an optimally tuned hybrid (PBE-based) run on tetragonal CsYW2O8 (P4/nnc, #126) finished: short-range HFX fraction αSR (tuned) = 25.5 %, second central moment of the Wannier function used in the tuning procedure = 1.19 Å²
r2SCAN+rVV10 run on NiTa2Se2S3 (Cmcm) finished: mass density = 6.76 g/cc, energy relative to competing phases = 12 meV per atom, cohesive energy (E_coh) = 5.51 eV/atom, density of states at the Fermi level = 0.16 per eV per atom
r2SCAN meta-GGA run on Rb2LiInF6 (Fm-3m) finished: r2SCAN-calculated ε_inf = 2.17
r2SCAN+U run on CoPO4 (C2221) finished: V/N = 14.4 Å3/atom
r2SCAN meta-GGA run on tetragonal LiMg2CuGe2 (P-4m2, #115) finished: V/N = 16.7 Å3/atom
r2SCAN meta-GGA run on rhombohedral Sr3NiPtO6 (R-3c, #167) finished: calculated minimum direct band gap = 2.28 eV
r2SCAN+U run on monoclinic TlMoF6 (C2/m, #12) (remark: the magnetic order is undecided) finished: magnetization M = 0.12 μB/atom
HSE06 hybrid DFT run on orthorhombic Li9MoTc7O32 (Amm2, #38) finished: calculated VBM–CBM gap = 3.85 eV
r2SCAN meta-GGA run on Cs2TlGaF6 (Fm-3m) finished: ΔEf = -2.84 eV/atom
r2SCAN meta-GGA run on orthorhombic NiHfS2 (Pnma, #62) finished: V/N = 16.8 Å3/atom
r2SCAN meta-GGA run on tetragonal EuIrAl4Si2 (P4/mmm, #123) finished: largest local moment = 6.78 μ_B, saturation magnetic polarisation Js = 0.00 T, unsigned degree of spin polarisation at EF = 0.0 %, energy by which FM order is favored over the best competing order = -1 meV per magnetic atom; vs observed: saturation moment per atom 0.875 μB (tetragonal ordered KCu4S3-type, single crystal, 2 K, isothermal magnetization)
r2SCAN+rVV10, harmonic run on claudetite I (diarsenic trioxide) finished: min. optical phonon freq. at Γ (DFT-r2SCAN, neg. if imag.) = 33 cm-1, max. phonon frequency at q = 0 (r2SCAN, without NAC) = 854 cm-1, lowest r2SCAN vibrational frequency among modes that double the unit cell (negative for an imaginary mode) = 22 cm-1, r²SCAN minimum phonon frequency (negative if imaginary, otherwise set to 0) = 0 cm-1, r²SCAN maximum phonon frequency ω_max = 857 cm-1, mode-averaged phonon frequency ω_avg from the r2SCAN meta-GGA = 355 cm-1; vs observed: highest zone-centre phonon 814 cm⁻¹ (Raman)
r2SCAN+U run on monoclinic MgMoO3 (Cc, #9) finished: V/N = 10.9 Å3/atom
r2SCAN+rVV10 run on monoclinic ordered CuTe0.5Se0.5 (P2_1, #4) finished: ΔEf = -0.05 eV/atom
a learned potential, on a structure that the potential relaxed and DFT didn't run on orthorhombic CoFeGaO4 (Cmc2_1, #36) finished: equilibrium volume V0 from ML force field relaxation only (no DFT relaxation) = 10.53 Å3/atom, formation energy from a machine-learning potential on its own relaxed structure without DFT relaxation = -1.774 eV/atom, ΔE_MLIP vs. competing phases (MLIP-relaxed, not DFT-relaxed) = 61 meV per atom
r2SCAN meta-GGA run on orthorhombic Re3Os6Pd (Amm2, #38) finished: ΔEf = -0.02 eV/atom